Formula; Symmetry; experiment; Method; Remark; Result
3C-SiC; F-43m; band gap = 2.3 eV; AM05; -; computed E_gap 1.23 eV
Ba2SrTiSn2O9; P-3m1, no. 164; -; AM05; doubtful: the cell and its end members may not have kept one structure; mixing enthalpy with respect to P-3m1 Ba3TiSn2O9 and P-3m1 Sr3TiSn2O9 2.180 meV/atom
ordered Hg0.5Zn0.5S; Pmc2_1, no. 26; -; DFT-r2SCAN; -; mean atomic volume 22.5 Å^3/atom
MgCd2Zn4O7; Cm; -; DFT-PBEsol; -; mean atomic volume 10.6 Å^3/atom